First-principles data

rutile-type CrO2
functional: DFT-r2SCAN
bulk modulus: 255 GPa
expt.: bulk modulus = 235 GPa (powder, high-pressure X-ray diffraction)

SrTcO3 in #194
functional: DFT-r2SCAN
bulk modulus: 132 GPa

HfTa2Cu in #129
functional: DFT-r2SCAN
bulk modulus: 165 GPa

LaCuO2 in #194
functional: DFT-r2SCAN
bulk modulus: 108 GPa
expt.: LaCuO2 (delafossite, R-3m): bulk modulus = 154 GPa (powder, 298 K, 3rd-order Birch-Murnaghan fit, high-pressure XRD)